Simulation summary

GaAlN2 (R3m)
functional: WC
theoretical band gap Eg: 2.74 eV

ScAgZnAl (F-43m)
functional: PET-OMAD-S (machine-learned potential)
bulk modulus: 94 GPa

Pb3In2O5Se (P4/mmm)
functional: hybrid DFT (HSE06)
volume per atom: 17.2 Å^3/atom

Sr2Ni2In3Sn3 (C2)
functional: DFT (PBEsol)
formation energy per atom: -0.43 eV per atom

Cs2Pb2Br3Cl3 (Cm)
functional: SOGGA
hole effective mass mh* harmonically averaged over directions: 0.666 mₑ
highest Γ-point phonon frequency of the simulation cell: 189.1 cm^-1

Cd4ZnSe2Te3 (Imm2)
functional: Stillinger-Weber (force field)
G_VRH: 23.19 GPa
Young's modulus E in the Hill approximation: 59.97 GPa
Poisson's ratio (Voigt–Reuss–Hill average): 0.293
speed of sound (longitudinal, polycrystalline): 3.696 km s⁻¹
transverse sound velocity vt of the polycrystalline aggregate: 2.000 km s⁻¹
ΘD (elastic): 213.3 K

VW2MoSi8 (Cmmm)
functional: hybrid DFT (HSE06)
D(E) averaged from about 0.4 eV below to about 0.4 eV above EF: 0.206 states/eV per atom

Sc3BiSe4Cl4 (Cm)
functional: r2SCAN+D3(BJ)
D_calc: 4.212 g/cm^3
mean NN distance: 2.618 angstrom
a-axis length: 25.14 angstrom
cell parameter along the b axis: 3.834 angstrom
unit-cell parameter c: 6.787 angstrom
∠(a, c) of the conventional cell: 104.9 deg

Zr4AgGa (I422), -0.8% uniaxial strain along [100]
functional: mBEEF
D(E) averaged from about 0.2 eV below to about 0.2 eV above EF: 1.123 states/eV per atom

La2AuCu (Pm)
functional: DFT (PBEsol)
bulk modulus: 61 GPa

ZrNbCO (P4/mmm)
functional: DFT (PBEsol)
remark: without LO-TO splitting
highest-frequency Γ mode without LO–TO splitting: 530 cm^-1

RuSn2 (I4/mcm), +0.8% biaxial strain in the (100) plane
functional: hybrid DFT (HSE06)
volume per atom: 19.5 Å^3/atom
observed: unstrained RuSn2 (I4/mcm): volume = 19.37 Å³/atom (diffraction)